Simulation summary

crystal & symmetry & system & functional & remark & result & experiment \\
\hline
Si$_{3}$Ge$_{2}$Sn & Imm2 & -2.4% [100] uniaxial strain, lateral dimensions fixed & DFT-PBEsol & - & ΔE vs. the undeformed cell 6.466 meV atom⁻¹; uniaxial tensile stress (negative in compression) -3.718 GPa & - \\
Ga$_{2}$AlAs$_{3}$ & P3m1 & uniaxially strained by -1% along [11$\bar{2}$0] & GW (G₀W₀@PBE) & - & computed bandgap 1.2 eV & - \\
MgScAlO$_{4}$ & R3m & external pressure of 2 GPa & DFT-PBEsol & without LO-TO splitting & highest Γ-point phonon frequency 730 1/cm & MgScAlO4 (alloy, R-3m) at ambient pressure: highest zone-centre phonon 840 cm⁻¹ (polarised Raman scattering) \\
AuInCr$_{4}$Se$_{8}$ & F$\bar{4}$3m & in the unit cell of AuInCr$_{4}$S$_{8}$ & DFT-r2SCAN & - & net spin moment 0.9 μB per atom & - \\
InLi$_{3}$O$_{2}$ & Cmce & - & SevenNet-0 (machine-learned potential) & doubtful: it relaxed to a cell whose proportions differ from the given one's by over 8% & average volume per atom 14 Å^3/atom & - \\
AgAl4 & P-6m2 & - & DFT-PBEsol & - & density of electronic states g(E) within roughly 0.2 eV on either side of the Fermi level 0.367 states/eV per atom & - \\
ScInAl$_{2}$O$_{6}$ & R3 & +2% (11$\bar{2}$0) biaxial strain, out-of-plane dimension fixed & DFT-HSE06 & doubtful: the step to a band edge, which was taken from another method's bands, may not hold here & computed bandgap 5.1 eV & - \\
zincblende aluminum phosphide & - & (001) in-plane biaxial strain of +2% & GW (G₀W₀@PBE) & - & computed bandgap 2.1 eV & unstrained AlP (F-43m): band gap 2.45 eV (300 K, indirect) \\
marcasite-type RuAs2 & Pnnm & - & DFT-PBEsol & - & average volume per atom 17 Å^3/atom & volume 16.61 Å³/atom (diffraction) \\
Mg$_{3}$ZnO$_{4}$ & P4/mmm & external pressure of 5 GPa & MACE-MPA-0+D3(BJ) (machine-learned potential) & - & lowest q = 0 optical phonon frequency ν$_{opt}$ (minus sign if imaginary) 140.1 1/cm & - \\
grattarolaite (Fe$_{3}$PO$_{7}$) & - & +2.4% (0001) biaxial strain, out-of-plane dimension fixed & LDA+U & not the ground state & directionally averaged hole effective mass (harmonic mean) 2.229 m0; largest atomic spin magnetic moment 4.286 Bohr magnetons & unstrained Fe3PO7 (rhombohedral, non-centrosymmetric, R3m): ordered moment 4.3 μB (powder, for Fe) \\
Al$_{5}$P$_{2}$As$_{3}$ & R3m & - & DFT-PBEsol & - & electron effective mass m* 0.32 m0 & - \\
GdIn$_{3}$Ga$_{6}$Al & R$\bar{3}$c & - & PBE+U & - & largest atomic spin magnetic moment 6.950 Bohr magnetons & - \\
KAsO$_{2}$ (potassium arsenite) & R$\bar{3}$m & - & DFT-r2SCAN & - & computed min. direct gap 1.972 eV & - \\
K$_{3}$VO$_{4}$ (potassium orthovanadate) & I$\bar{4}$2m & external pressure of 4 GPa & DFT-PBE & - & computed min. direct gap 3.740 eV & - \\
Bi2InN3 & P-3m1 & - & DFT-PBEsol & doubtful & arithmetic mean of the Voigt and Reuss shear moduli 52.35 GPa; E$_{Hill}$ 140.3 GPa; C$_{11}$ 210.2 GPa; C$_{12}$ 124.2 GPa; C$_{13}$ 101.2 GPa; C$_{33}$ 246.0 GPa & - \\
CaLiAs & P-62m & - & DFT-PBE & - & incompressibility 45 GPa & - \\
Co$_{2}$Si (dicobalt silicide) & P6$_{3}$/mmc & external pressure of 16 GPa & DFT-PBEsol & - & density of electronic states g(E) within roughly 0.2 eV on either side of the Fermi level 0.772 states/eV per atom & - \\
Rb$_{2}$PbO$_{2}$ & P2$_{1}$2$_{1}$2$_{1}$ & - & DFT-PBEsol & - & electron effective mass m* 1.10 m0 & - \\
CrFeCoSi & F$\bar{4}$3m & external pressure of 10 GPa & DFT-PBE & - & net spin moment 0.7 μB per atom & CrFeCoSi (alloy, Fm-3m) at ambient pressure: saturation moment per atom 0.705 μB (saturation magnetization) \\
BaSrTi$_{2}$O$_{6}$ (BST50) & P4/mmm & - & DFT-PBE & - & computed min. direct gap 1.873 eV & BaSrTi2O6 (alloy, Pm-3m): smallest direct gap 3.96 eV (film, optical transmittance) \\
Ga$_{5}$N$_{2}$As$_{3}$ & C2 & (100) in-plane biaxial strain of -3% & DFT-r2SCAN & - & average volume per atom 17 Å^3/atom & - \\
CaPbTi$_{2}$O$_{6}$ & Amm2 & - & MACE-MPA-0 (machine-learned potential) & - & average volume per atom 13 Å^3/atom & - \\
TiNbN$_{2}$ & Imma & - & WC & - & average volume per atom 10 Å^3/atom & - \\
ZrMn$_{6}$Al$_{3}$As$_{3}$ & P$\bar{6}$m2 & +4.5% (0001) biaxial strain, out-of-plane dimension fixed & DFT-PBE & - & density of electronic states g(E) within roughly 0.4 eV on either side of the Fermi level 0.540 states/eV per atom; spin polarization around the Fermi energy -8.73 %; largest atomic spin magnetic moment 2.202 Bohr magnetons & - \\
TaNbAl$_{6}$ & C2/m & - & PET-OMat-S (machine-learned potential) & - & arithmetic mean of the Voigt and Reuss shear moduli 91.73 GPa; E$_{Hill}$ 221.4 GPa & - \\
cubic perovskite lanthanum aluminate & - & (111) in-plane biaxial strain of +1% & PET-OMat-S (machine-learned potential) & without LO-TO splitting & highest Γ-point phonon frequency 630 1/cm & - \\
ScSnGeSbSe$_{5}$ & P3m1 & (0001) in-plane biaxial strain of +2% & optB88-vdW & doubtful: it includes the strain energy of another functional's geometry & ΔE vs. the undeformed cell 6.233 meV atom⁻¹ & - \\
perovskite potassium tantalate & - & - & DFT-PBE & - & average volume per atom 13 Å^3/atom & volume 12.69 Å³/atom (298 K, diffraction) \\
SnGeSc2Sb2S8 & C222 & under biaxial strain of +3% in the (001) plane & DFT-PBE & - & computed min. direct gap 0.197 eV & - \\
KGdO2 & R-3m & - & DFT-r2SCAN & without LO-TO splitting & highest Γ-point phonon frequency 466 1/cm & - \\
HgSe$_{2}$ & Pa$\bar{3}$ & - & PBE+D3(BJ) & - & average volume per atom 26 Å^3/atom & - \\